Calculated properties

SnSe2 in I-42d / r2SCAN+rVV10 / maximum phonon wavenumber 256 cm⁻¹ / highest Γ-point LO phonon wavenumber 253 cm⁻¹ / ⟨ωph⟩ 135 cm⁻¹ / Debye temperature from the mean phonon frequency 258 K / width of the widest forbidden frequency range between phonon bands 52 cm⁻¹ / zero-point vibrational energy 25.0 meV per atom; vs measured: SnSe2 (1T, CdI2-type, P-3m1): Debye temperature = 180 K (powder, calorimetric, low-temperature heat capacity)
Pd2MnO6 in P-31m / r2SCAN+rVV10 / maximum phonon wavenumber 631 cm⁻¹ / highest Γ-point LO phonon wavenumber 631 cm⁻¹ / ⟨ωph⟩ 426 cm⁻¹ / Debye temperature from the mean phonon frequency 817 K / width of the widest forbidden frequency range between phonon bands 37 cm⁻¹ / zero-point vibrational energy 79.2 meV per atom
CuY3GeS7 in P63 / DFT-r2SCAN / maximum phonon wavenumber 436 cm⁻¹ / highest Γ-point LO phonon wavenumber 436 cm⁻¹ / ⟨ωph⟩ 210 cm⁻¹ / Debye temperature from the mean phonon frequency 402 K / width of the widest forbidden frequency range between phonon bands 34 cm⁻¹ / zero-point vibrational energy 39.0 meV per atom
TiRhAs in F-43m / DFT-r2SCAN / maximum phonon wavenumber 305 cm⁻¹ / highest Γ-point LO phonon wavenumber 304 cm⁻¹ / ⟨ωph⟩ 203 cm⁻¹ / Debye temperature from the mean phonon frequency 390 K / width of the widest forbidden frequency range between phonon bands 15 cm⁻¹ / zero-point vibrational energy 37.8 meV per atom
MnCu3Se2S2 in Cmm2 / DFT-r2SCAN (remark: may be too low, without LO-TO splitting) / maximum phonon wavenumber 398 cm⁻¹
Na2Sb2C2O4F6 in C2/c / DFT-r2SCAN / maximum phonon wavenumber 1678 cm⁻¹ / highest Γ-point LO phonon wavenumber 1678 cm⁻¹ / ⟨ωph⟩ 390 cm⁻¹ / Debye temperature from the mean phonon frequency 749 K / width of the widest forbidden frequency range between phonon bands 435 cm⁻¹ / zero-point vibrational energy 72.6 meV per atom
In2Mg6N in Fm-3m / DFT-r2SCAN / maximum phonon wavenumber 447 cm⁻¹ / ⟨ωph⟩ 205 cm⁻¹ / Debye temperature from the mean phonon frequency 394 K / width of the widest forbidden frequency range between phonon bands 85 cm⁻¹ / zero-point vibrational energy 38.2 meV per atom / specific heat at constant volume at 298 K 0.523 J/g·K
Ni4ZnO5 in C2/m / r2SCAN+U / maximum phonon wavenumber 570 cm⁻¹ / highest Γ-point LO phonon wavenumber 564 cm⁻¹ / ⟨ωph⟩ 314 cm⁻¹ / Debye temperature from the mean phonon frequency 602 K / width of the widest forbidden frequency range between phonon bands 0 cm⁻¹ / zero-point vibrational energy 58.3 meV per atom
SbTe in P-3m1 / r2SCAN+rVV10 (remark: may be too low, without LO-TO splitting) / maximum phonon wavenumber 179 cm⁻¹
paramontroseite VO2 in Pnma / r2SCAN+U / maximum phonon wavenumber 824 cm⁻¹ / highest Γ-point LO phonon wavenumber 824 cm⁻¹ / ⟨ωph⟩ 406 cm⁻¹ / Debye temperature from the mean phonon frequency 778 K / width of the widest forbidden frequency range between phonon bands 0 cm⁻¹ / zero-point vibrational energy 75.5 meV per atom; vs measured: VO2 (phase not stated): Debye temperature = 700 K (powder, calorimetric, insulating phase, evaluated at 150 K)
Mg2MnSc2S6 in C2/m / DFT-r2SCAN / maximum phonon wavenumber 384 cm⁻¹ / highest Γ-point LO phonon wavenumber 384 cm⁻¹ / ⟨ωph⟩ 216 cm⁻¹ / Debye temperature from the mean phonon frequency 414 K / width of the widest forbidden frequency range between phonon bands 0 cm⁻¹ / zero-point vibrational energy 40.1 meV per atom
Cd2PdSr in Cmcm / DFT-r2SCAN / maximum phonon wavenumber 148 cm⁻¹ / ⟨ωph⟩ 95 cm⁻¹ / Debye temperature from the mean phonon frequency 183 K / width of the widest forbidden frequency range between phonon bands 0 cm⁻¹ / zero-point vibrational energy 17.7 meV per atom / specific heat at constant volume at 298 K 0.234 J/g·K
CsScGeS3 in P21/m / r2SCAN+rVV10 / maximum phonon wavenumber 381 cm⁻¹ / highest Γ-point LO phonon wavenumber 381 cm⁻¹ / ⟨ωph⟩ 183 cm⁻¹ / Debye temperature from the mean phonon frequency 351 K / width of the widest forbidden frequency range between phonon bands 0 cm⁻¹ / zero-point vibrational energy 34.0 meV per atom
AlCaF5 in P21/c / DFT-r2SCAN / maximum phonon wavenumber 765 cm⁻¹ / highest Γ-point LO phonon wavenumber 765 cm⁻¹ / ⟨ωph⟩ 325 cm⁻¹ / Debye temperature from the mean phonon frequency 623 K / width of the widest forbidden frequency range between phonon bands 29 cm⁻¹ / zero-point vibrational energy 60.4 meV per atom
ilmenite SnZnO3 / DFT-r2SCAN / maximum phonon wavenumber 650 cm⁻¹ / highest Γ-point LO phonon wavenumber 649 cm⁻¹ / ⟨ωph⟩ 344 cm⁻¹ / Debye temperature from the mean phonon frequency 660 K / width of the widest forbidden frequency range between phonon bands 24 cm⁻¹ / zero-point vibrational energy 64.0 meV per atom
Zn2SeO3F2 in Pnma / DFT-r2SCAN / maximum phonon wavenumber 848 cm⁻¹ / ⟨ωph⟩ 313 cm⁻¹ / Debye temperature from the mean phonon frequency 601 K / width of the widest forbidden frequency range between phonon bands 112 cm⁻¹ / zero-point vibrational energy 58.3 meV per atom / specific heat at constant volume at 298 K 0.545 J/g·K